Calculated properties

GaSc2In3N6 in P3m1, No. 156 | GGA-PBEsol | atomic volume: 12 Å³/atom
ScPt2Ga4 in R-3m, No. 166 | r2SCAN+SOC | atomic volume: 17 Å³/atom
Y2PdAg in P4/mmm | GGA-PBEsol | atomic volume: 22 Å³/atom
Sr2Fe2OS2Br2 in I4/mmm, No. 139 | MACE-MPA-0 (machine-learned potential) | atomic volume: 22 Å³/atom
Ga3AlPAs3 in Amm2, No. 38, (001) plane strained biaxially by +0.75% | GGA-PBEsol | atomic volume: 22 Å³/atom
AgAuSn8 in C222, No. 21, (100) plane strained biaxially by -2% | PET-OMat-S (machine-learned potential) | atomic volume: 26 Å³/atom
B33 NiTi, (001) plane strained biaxially by -0.5% | MACE-MPA-0 (machine-learned potential) | atomic volume: 14 Å³/atom [experimental value: unstrained NiTi (P21/m): volume 13.68 Å³/atom (diffraction)]
Ag2Sb in Fm-3m, No. 225 | DFT-LDA | atomic volume: 22 Å³/atom